Computed values

## ordered In0.2Al0.8P0.4As0.6 (R3m, rhombohedral), uniaxial strain ∥ [0001]: +1%
PBEsol results
a-axis lattice constant: 4.000 Å
lattice constant c: 49.78 Å
theoretical density: 3.679 g cm⁻³
⟨d_NN⟩: 2.442 Å
shortest bond length from P to its first coordination sphere: 2.384 Å
longest P bond length in the first coordination shell: 2.555 Å

## hexagonal Lu2O3, -0.75% equibiaxial strain in (0001)
PET-OMat-S (machine-learned potential) results
remark: without LO-TO splitting
maximum zone-center phonon frequency (no LO-TO splitting): 536 cm⁻¹
expt.: unstrained Lu2O3 (Ia-3): highest zone-centre phonon = 612 cm⁻¹ (Raman)